tetragonal GeSi<sub>9</sub> (space group I-4m2) by GFN1-xTB (tight binding) => calculated smallest direct gap 0.463 eV
rutile-type ZrO<sub>2</sub>, (001) in-plane biaxial strain of -2.25% by GW (G₀W₀@PBE) => calculated smallest direct gap 5.203 eV; vs measured: unstrained ZrO2 (monoclinic, P21/c): smallest direct gap 5.3 eV (electron energy loss spectroscopy)
3R-MoSSe (space group R3m) by PBE0 => calculated smallest direct gap 2.966 eV
GeSe, sheet, +0.8% biaxial strain in its plane by PBE => calculated smallest direct gap 0.981 eV
tetragonal AgCuO (space group P4<sub>3</sub>22) by PBEsol => calculated smallest direct gap 0.289 eV
monoclinic Cs<sub>3</sub>BrI<sub>2</sub> (space group C2/m), at 6 GPa by PBE0@PBE => calculated smallest direct gap 5.324 eV
tetragonal Pb<sub>3</sub>Sn<sub>2</sub>ZnS<sub>6</sub> (space group P4mm) by HSEsol => calculated smallest direct gap 0.636 eV
tetragonal MgSnO<sub>2</sub> (space group P4/nmm) by RPBE => calculated smallest direct gap 1.925 eV
rhombohedral PbZnS<sub>2</sub> (space group R3m) by GLLB-SC => calculated smallest direct gap 2.828 eV
alpha-Hg<sub>3</sub>S<sub>2</sub>Cl<sub>2</sub>, at 4 GPa by r²SCAN => calculated smallest direct gap 2.482 eV; vs measured: Hg3S2Cl2 (I213) at ambient pressure: optical gap 3.2 eV
tetragonal LiOH (space group P4/nmm), [110] axis strained by -2.4%, remaining dimensions unchanged by PBE0@PBE => calculated smallest direct gap 6.982 eV
wurtzite ZnS (space group P63mc) by PBEsol => calculated smallest direct gap 2.155 eV; vs measured: band gap 3.91 eV (2H, 2 K, gap at Gamma)